DFT results

Within PBE, Pd2Si in P6_3/mmc (at p = 3 GPa) is found to have a mean atomic volume of 14.2 Å³ per atom. As measured, Pd2Si (P-62m) at ambient pressure has a volume of 13.94 Å³/atom (diffraction).
Within PBE, SnGe2Se2Te in P3m1 (uniaxial [11-20] strain of +1.5%) is found to have a mean atomic volume of 26.7 Å³ per atom.